Calculated properties

With r2SCAN meta-GGA, we obtain for FeSbO4 (P-421m) a largest atomic moment of 3.89 μB, a magnetisation of 0.00 T and a lead of parallel spins over the best other order of -131 meV per magnetic atom.
With r2SCAN meta-GGA, we obtain for Nb3Mn10Fe2B4 (Immm) a largest atomic moment of 3.90 μB, a magnetisation of 0.00 T and a size of the spin polarisation at Fermi level of 0.0 %.
With r2SCAN+U, we obtain for CsMgFeF$_6$ (No. 74) a largest atomic moment of 4.08 μB, a magnetisation of 0.00 T and a lead of parallel spins over the best other order of -32.1 meV per magnetic atom.
Calculations on Eu(OH)2 (P-3m1) with r2SCAN+rVV10 (remark: the magnetic order is undecided) yield a largest atomic moment of 6.70 μB, a magnetisation of 1.34 T, a size of the spin polarisation at Fermi level of 93 % and a lead of parallel spins over the best other order of 4 meV per magnetic atom.
In experiments on MnCoRhGa (alloy, Fm-3m), the saturation moment per atom is 0.8475 μB (5 K, SQUID magnetometry). With r2SCAN meta-GGA, we obtain for MnCoRhGa (No. 216) a largest atomic moment of 3.59 μB, a magnetisation of 0.00 T, a size of the spin polarisation at Fermi level of 0.0 % and a lead of parallel spins over the best other order of -22 meV per magnetic atom.
Experiment gives MnCuSb (cubic half-Heusler, F-43m) an ordered moment of 3.9 μB (for Mn). With r2SCAN meta-GGA, we obtain for MnCuSb (No. 129) a largest atomic moment of 4.13 μB, a magnetisation of 0.00 T, a size of the spin polarisation at Fermi level of 0.0 % and a lead of parallel spins over the best other order of -46.2 meV per magnetic atom.
With GGA-PBE, we obtain for CoSO4·H2O (C2/c) a largest atomic moment of 2.50 μB, a magnetisation of 0.00 T and a lead of parallel spins over the best other order of -19 meV per magnetic atom.
Calculations on Li$_3$FePtO$_5$ (No. 11) with r2SCAN+U yield a largest atomic moment of 3.86 μB, a magnetisation of 0.00 T and a lead of parallel spins over the best other order of -46 meV per magnetic atom.